1. YIn5Bi2O14 in C2/m: PBEsol average volume per atom 13 Å³ per atom
2. Ag3BiS4 in I-42m: PBEsol average volume per atom 24 Å³ per atom
3. Sb3GaAlAs5 in Cm: PBEsol average volume per atom 22 Å³ per atom
4. K2Li2SnTe4 in Fmm2, +3.6% (001) biaxial strain: r2SCAN average volume per atom 34 Å³ per atom
5. HgZn4SSe4 in R3m, -1% (10-10) biaxial strain: PBEsol average volume per atom 23 Å³ per atom
6. LiSO3F (lithium fluorosulfonate) in C2/m, +0.75% (001) biaxial strain: CHGNet 0.3.0+D3(BJ) (machine-learned potential) average volume per atom 12 Å³ per atom [measured: unstrained LiSO3F (C2/m): volume = 13.50 Å³/atom (diffraction)]
7. Pb2SiC3 in P3m1: HSE03 average volume per atom 16 Å³ per atom
8. LaSc4 in I4/mmm: r2SCAN average volume per atom 27 Å³ per atom